DFT results

* rhombohedral AlCrO3 (aluminum chromium oxide) (space group R-3): hybrid DFT (HSE06) calculated band gap 5.3 eV
* Cs4Tc6S13 (space group C2/c): hybrid DFT (HSE06) calculated band gap 1.7 eV
* CuB2AsS2 (space group I-4m2): DFT (r2SCAN) calculated band gap 0.3 eV
* AlTaO4 (space group P2/c): DFT (PBE) calculated band gap 3.7 eV
* FeSbO3F (space group Amm2): r2SCAN+U calculated band gap 0.4 eV
* Ni21Ga2B6 (space group Fm-3m): DFT (r2SCAN) calculated band gap 0.0 eV
* Ruddlesden–Popper Cs2SnI2Cl2: an optimally tuned hybrid with spin-orbit coupling calculated band gap 2.8 eV [measured: optical gap 2.62 eV]
* monoclinic Ti5Sn2Se12 (titanium tin selenide) (space group C2/m): hybrid DFT (HSE06) calculated band gap 0.4 eV
* orthorhombic Ba2SiO4 (space group Pnma), start: r²SCAN: GW (G₀W₀@r2SCAN) calculated band gap 7.5 eV
* Sr2NbO3N (space group I4mm): r2SCANh calculated band gap 2.2 eV
* triclinic Cu2CoO4 (copper cobalt oxide) (space group P-1): r2SCANh calculated band gap 0.6 eV
* PtBiSb (space group Pca21): hybrid DFT (HSE06) calculated band gap 0.0 eV
* NaAg3Te (space group P-3): r2SCAN+rVV10 calculated band gap 0.0 eV
* cubic perovskite NaMgF3: r2SCAN0 calculated band gap 9.8 eV
* Mn2Zn4As2Te3 (space group I-4m2): hybrid DFT (HSE06) calculated band gap 1.4 eV
* tetragonal Cu3AlS4 (copper aluminum sulfide) (space group I-42m): hybrid DFT (HSE06) calculated band gap 0.0 eV